First-principles data

crystal  symmetry  measured  functional  result
pseudobrookite O<sub>5</sub>Sc<sub>2</sub>Ti  -  -  r2SCAN meta-GGA  bulk modulus 176 GPa
Cd<sub>3</sub>O<sub>7</sub>Zr<sub>2</sub>  Cmc2<sub>1</sub>, No. 36  -  r2SCAN meta-GGA  lattice thermal conductivity in its best direction at 300 K by the Boltzmann equation in r2SCAN 2.28 W/(m K)
BFeO<sub>4</sub>Pb  Pnma, No. 62  -  r2SCAN+U  theoretical least direct gap 2.66 eV
Nd2Ni2Cl  P63/mmc  -  r2SCAN meta-GGA  density 6.57 g/cm³; energy above competing phases -39 meV/atom; states at Fermi level 0.87 per eV per atom
PbCo2(HPO3)3  R3m  -  r2SCAN+U  bulk modulus 79 GPa
NTa<sub>2</sub>  P-31m, No. 162  NTa2 (P63/mmc): cohesive energy = 7.98 eV per atom (atomization enthalpy at 298 K, thermochemical cycle); NTa2 (hexagonal): density = 15.8 g/cm³  r2SCAN+rVV10  density 15.77 g/cm³; energy above competing phases -115 meV/atom; cohesive energy 8.25 eV/atom; states at Fermi level 0.29 per eV per atom
Bi<sub>2</sub>MgO<sub>6</sub>Sn  P2<sub>1</sub>/c, No. 14  -  r2SCAN+rVV10  theoretical band gap 3.4 eV
rock-salt SrTe  -  smallest direct gap = 3.6 eV (optical spectroscopy), density = 4.83 g/cm³ (rock-salt)  HSE06 hybrid DFT  theoretical least direct gap 3.29 eV; theoretical band gap with spin-orbit coupling 2.18 eV; density 4.75 g/cm³; energy above competing phases -319 meV/atom